DFT results

[HSE06 hybrid DFT] Mg₂O₁₂Te₃Zn in P3̄1m, #162: volume = 11 Å³ per atom
[r2SCAN+rVV10] AlO₁₄P₄V in P1̄, #2: ρ = 2.71 g cm⁻³, E_compound − E_competing phases = 35 meV atom⁻¹, atomization energy per atom = 5.64 eV/atom
[r2SCAN meta-GGA] Ga(OH)2Cl in Cc: formation energy from the elements = -1.4 eV/atom
[r2SCAN+rVV10, harmonic] Be₈PoTe₉Zn₂ in Pm, #6: min ω_opt(Γ) (r2SCAN, < 0 if imaginary) = 33 cm^-1, r2SCAN frequency of the highest-lying Γ phonon before the LO-TO correction = 516 cm^-1, r2SCAN frequency of the softest cell-doubling mode (imaginary shown as negative) = 22 cm^-1, r2SCAN most negative phonon frequency (0 if no imaginary modes) = 0 cm^-1, upper limit of the r2SCAN phonon spectrum = 517 cm^-1, mean phonon wavenumber at the r²SCAN level = 244 cm^-1
[r2SCAN meta-GGA] C₂Pd₂V₃ in R3̄m, #166: volume = 12 Å³ per atom
[HSEsol] CsCuS₄ in P2₁2₁2₁, #19: volume = 26 Å³ per atom [lab value: volume 25.62 Å³/atom (diffraction)]
[r2SCAN meta-GGA] Al₄FeMn₂Ni in C2/m, #12: volume = 13 Å³ per atom
[r2SCAN meta-GGA] Zr4Ge3Si5 in I-4m2: incompressibility = 126 GPa
[r2SCAN+rVV10] Ba₂Cu₂Mn in P3m1, #156: volume = 30 Å³ per atom
[r2SCAN+rVV10] TaTe₄Tl₃ in Pnma, #62: weighted surface energy of the Wulff shape = 0.22 J m⁻², ECS flatness = 1.19, elongation of the Wulff shape = 1.09, Wadell sphericity of the Wulff polyhedron = 0.92, 5 nm particle formation energy = -0.260 eV/atom
[r2SCAN+rVV10] KO₅Sc₃ in Cmcm, #63: volume = 12 Å³ per atom
[r2SCANh] Lu₄O₃₆ReTa₁₁ in P1, #1 (remark: the magnetic order is undecided): largest site-resolved magnetic moment = 0.77 μB, magnetization = 0.04 T
[r2SCAN meta-GGA] AsMo₃TaW₁₀ in P3m1, #156: rigidity modulus = 121 GPa, elastic modulus = 318 GPa
[r2SCAN meta-GGA] Mn4BBi2 in I4/mcm: formation energy from the elements = 0.0 eV/atom
[r2SCAN+rVV10] Se₂TeZn₃ in Cc, #9: formation energy from the elements = -0.7 eV/atom
[r2SCAN+U] (112̄0)-oriented molybdic oxide surface in R3c, #161: γ_surf = 0.6 J m⁻²
[r2SCAN meta-GGA] O₂₄SiSr₈Ti₇ in Pm3̄m, #221: incompressibility = 193 GPa
[r2SCAN meta-GGA] B₈MoSbSc₄Sn in P3m1, #156: magnetic moment per atom = 0.0 μ_B/atom
[r2SCAN meta-GGA] O₁₄PdPt₃Sc₄ in R3̄m, #166: incompressibility = 223 GPa
[r2SCAN meta-GGA] Hf₁₄Li₇N₁₈ in P3̄1m, #162: rigidity modulus = 158 GPa, elastic modulus = 374 GPa
[r2SCAN+rVV10] NaLa2FeO6 in P21/c: magnetic moment per atom = 0.0 μ_B/atom
[r2SCAN meta-GGA] (101̄1)-oriented As₇Pt₂Rh₁₂ surface in R3̄, #148: γ_surf = 1.7 J m⁻²
[r2SCAN+rVV10] NiAuIn3 in P3m1: volume = 20 Å³ per atom
[G₀W₀@r2SCAN] AgIn₅Se₄Te₄ in P4̄2m, #111: bandgap calculated with G0W0 = 0.94 eV